DFT results

Formula; Symmetry; System; Theory; Remark; Result; experiment
RbICl6; R-3m; -; PBEsol; doubtful: two programs disagree under PBEsol; volume 30.6 Å³/atom; -
C6H14Cl4CoSb2; P21/c, #14; -; rVV10; -; formation energy -0.18 eV/atom; -
Ag2HgSiSe3Te; Cm, #8; -; LDA; -; density of states within about 0.2 eV of the Fermi level 0.067 states/eV per atom; -
AgCN; R3m, #160; biaxially strained by +0.5% in the (11-20) plane; G0W0+BSE; -; "binding energy of the lowest direct exciton 1.024 eV; energy of the lowest bright exciton 5.027 eV; refractive index at 589 nm with excitons 1.877"; unstrained AgCN (R3m): refractive index 1.685 (at 589 nm, in the basal plane)
IrMgIn3; Pm-3m, #221; -; PET-OMat-S (machine-learned potential); without LO-TO splitting; highest zone-center phonon 229 cm-1; -
Ti3Ni2Si3Ge; Cm, #8; -; HSE06; -; volume 13.7 Å³/atom; -
BaSrScFeO6; F-43m; -; HSE06; not the ground state; lowest optical phonon at the zone centre (negative if imaginary) 107.1 cm⁻¹; -
TaNbCo4; P-3m1, #164; -; r2SCAN+rVV10; doubtful: it includes the strain energy of another functional's geometry; formation energy -0.10 eV/atom; -
Mg2Zn4Se5S; P1, #1; -; r²SCAN; -; electron effective mass 0.16 m_e; -
Li2BeSiTe4; Ama2, #40; -; PBEsol; -; energy relative to the I-4 order 139.9 meV/atom; -
Sr2SiGeH12; R-3m, #166; biaxially strained by +1.2% in the (0001) plane; MACE-MPA-0+D3(BJ) (machine-learned potential); -; "energy relative to the unstrained cell 0.712 meV/atom; mean in-plane stress, positive in tension 0.910 GPa"; -
Co2IrNi3Ga2; P-4m2, #115; +1.5% equibiaxial strain in (001), other strain components zero; r²SCAN; -; "density of states within about 0.2 eV of the Fermi level 0.607 states/eV per atom; spin polarisation near the Fermi level -50.37 %; largest spin moment on one atom 1.825 μB; energy relative to the unstrained cell 6.898 meV/atom; mean in-plane stress, positive in tension 5.879 GPa"; -